Computed values

Cs6GaO3 (space group Immm, #71), wavelength: 555, thickness: 200 by r2SCAN, from the optical spectrum => ωp,intra 1.54 eV
Ba3ScTe5 (space group P63/mcm, #193) by r2SCAN, from the optical spectrum => ωp,intra 2.69 eV
GaSn2Ge2 (space group I-4, #82), wavelength: 633, thickness: 10 by r2SCAN+rVV10, from the optical spectrum => ωp,intra 4.18 eV
NaLi2Sn (space group Fm-3m) by r2SCAN, from the optical spectrum => ωp,intra 4.97 eV
NaFeNb2O6 (space group P42/nmc), wavelength: 633, thickness: 10 by r2SCAN, from the optical spectrum => ωp,intra 2.62 eV
Sr4TlPb3 (space group Im-3m, #229) by r2SCAN, from the optical spectrum => ωp,intra 5.60 eV
Sr4Ca2V5MoO18 (space group P4/mmm, #123) by r2SCAN, from the optical spectrum => ωp,intra 3.18 eV
ScTiN2 (space group R-3m), wavelength: 633, thickness: 10 by r2SCAN, from the optical spectrum => ωp,intra 5.74 eV
ZrN (space group P63/mmc, #194), wavelength: 800, thickness: 10 by PBEsol, from the optical spectrum => ωp,intra 5.20 eV [lab value: ZrN (Fm-3m): plasma energy 8.08 eV (film, Drude-Lorentz fit to a published dielectric function)]
Mg3Cu8Sn (space group R3m) by r2SCAN, from the optical spectrum => ωp,intra 5.21 eV
YSc6Se8 (space group Fm-3m, #225), wavelength: 633, thickness: 10 by PBEsol, from the optical spectrum => ωp,intra 4.22 eV
TiW3Re2 (space group P-3m1, #164) by r2SCAN, from the optical spectrum => ωp,intra 5.17 eV
Sc4SbSeBr4 (space group P3m1) by r2SCAN, from the optical spectrum => ωp,intra 2.24 eV
Ga11SiO18 (space group Cm, #8) by r2SCAN, from the optical spectrum => ωp,intra 2.61 eV
Ta4Be2C5 (space group P-3m1), wavelength: 633, thickness: 10 by r2SCAN, from the optical spectrum => ωp,intra 5.07 eV
Pd5SnSi (space group P4/mmm, #123) by r2SCAN, from the optical spectrum => ωp,intra 3.57 eV
hexagonal Ag2O (space group P-3m1, #164) by r2SCAN+rVV10, from the optical spectrum => ωp,intra 4.60 eV
Bi2Hg4TaF12 (space group P1, #1), wavelength: 633, thickness: 10 by r2SCAN+rVV10, from the optical spectrum => ωp,intra 3.62 eV
AuSb2 (space group Pa-3), wavelength: 633, thickness: 10 by r2SCAN, from the optical spectrum => ωp,intra 4.87 eV
KSc2ZrO2N2 (space group R-3m, #166) by r2SCAN+rVV10, from the optical spectrum => ωp,intra 3.54 eV
Y2ZrN3 (space group P-3m1, #164) by r2SCAN, from the optical spectrum => ωp,intra 4.71 eV
K2AgAu (space group Pmma, #51) by r2SCAN+rVV10, from the optical spectrum => ωp,intra 1.61 eV
Li2AuSn2 (space group I41/amd) by r2SCAN, from the optical spectrum => ωp,intra 5.91 eV
In3O2 (space group P-3m1, #164), wavelength: 633, thickness: 10 by PBEsol, from the optical spectrum => ωp,intra 6.30 eV